First-principles data

A (001) slab of B1 lead monosulfide (t_film = 12.0 Å) was studied in r2SCAN (remark: doubtful: it includes the strain energy of another functional's geometry), where its surface energy equals 0.2 J/m2.

Ga substituting for Sn in SnSi4C5 (R3m) (1 in 4) was studied in PBE (remark: doubtful), where its substitution energy equals -1.3 eV.

A (110) slab of fcc copper (t_film = 8.9 Å) was studied in PBEsol, where its mean distance to the nearest neighbour equals 2.468 Å, its distance between the film's outermost nuclei equals 7.412 Å and its shortest distance between two atoms equals 2.452 Å.

Within PBE, a (100) slab of B27 titanium monosilicide (t_film = 9.7 Å) (remark: doubtful: it includes the strain energy of another functional's geometry) is found to have a surface energy of 2.4 J/m2.

Within r2SCAN, a (001) slab of MoW2 (Fmmm, no. 69) (t_film = 20.0 Å) (remark: doubtful: it includes the strain energy of another functional's geometry) is found to have a surface energy of 3.4 J/m2.

A neutral vacant indium site (10-fold site) in In9Co2K (P6/mmm, no. 191) (24 atoms per supercell) was studied in r2SCAN, where its density of states within about 0.4 eV of the Fermi level equals 0.457 states/eV per atom.

RuSi2 (Fm-3m) was studied in PET-OMat-S (machine-learned potential), where its volume equals 15 Å³/atom.

Within GLLB-SC, the (11-20) surface of Ga2PAs (P3m1) (3.9 Å film) is found to have a calculated band gap of 3.2 eV. Measurements on bulk Ga2PAs (alloy, F-43m) find a band gap of 2.0 eV (300 K).

Within PET-OMat-S (machine-learned potential), a neutral vacant nitrogen site (site 4 of 8) in GeSi2N4 (Pm, no. 6) (vs. pure elements, 28 atoms/cell) is found to have a formation energy of 2.2 eV.

Within r2SCAN+D3(BJ), an ultrathin sheet of Sb2Se2Te (R-3m, no. 166) (layer count 1) is found to have an electron affinity of 4.5 eV.

Ba2Ca2Hf3TiO12 (P-4) was studied in LDA, where its hole mass (harmonic mean over directions) equals 1.214 m_e and its energy of mixing from BaCaTi2O6 and BaCaHf2O6 in the I-42m structure equals 6.950 meV/atom.

Within PBE, MgCdIn4S8 (F-43m) is found to have a calculated band gap of 1.4 eV.

Within PBEsol, a (010) slab of Hg3CdZn2Te6 (Cm, no. 8) (t_film = 6.7 Å) is found to have an ionization potential of 5.4 eV.

Within PW91, a (11-20) slab of AlIn2P2As (P3m1, no. 156) (t_film = 8.3 Å) is found to have an electron affinity of 3.8 eV.

beta-lithium orthophosphate (Pmn2_1, no. 31) was studied in PET-OMat-S (machine-learned potential), where its volume equals 10 Å³/atom. In the lab, it shows a volume of 9.72 Å³/atom (diffraction).

Within r2SCAN, a neutral C vacancy in HfWCN (P3m1) (36-atom cell, from the pure elements) is found to have a formation energy of 2.5 eV.

An ultrathin sheet of 2H-tungsten(IV) telluride (P6_3/mmc, no. 194) (4-layer) was studied in rVV10, where its calculated smallest direct gap equals 0.920 eV.

Within HSEsol, a (100) slab of FeSr2O3Cl (P4/nmm, no. 129) (t_film = 9.7 Å) (remark: not the ground state) is found to have a magnetic moment of 0.7 μB/atom.

Within PBEsol, neutral copper on the antimony site in MnCuSb (I-4m2, no. 119) (vs. pure elements, 24 atoms/cell) is found to have a formation energy of 1.4 eV.

Within r2SCAN, a neutral Ge vacancy (next to 1 Ge and 3 Sn) in SnGe (P-3m1) (32-atom cell, Ge-rich) is found to have a formation energy of 1.8 eV.

Within PET-OMat-S (machine-learned potential), neutral hafnium on the titanium site in Ti2HfN3 (I4/mmm, no. 139) (vs. pure elements, 30 atoms/cell) is found to have a formation energy of 0.0 eV.

Within SevenNet-0 (machine-learned potential), a (0001) slab of CrSi2-type tantalum digermanide (t_film = 11.2 Å) is found to have a surface energy of 1.1 J/m2.

A (10-10) slab of WZ gallium monoarsenide (t_film = 13.9 Å) was studied in PBEsol, where its calculated smallest direct gap equals 0.826 eV. Experiment gives bulk GaAs (F-43m) a band gap of 1.42 eV (298 K, direct).

A (001) slab of rock-salt titanium(III) nitride (t_film = 4.2 Å) was studied in PBE, where its work function equals 2.6 eV. In experiments on TiN (Fm-3m), the work function is 3.74 eV (approximate value).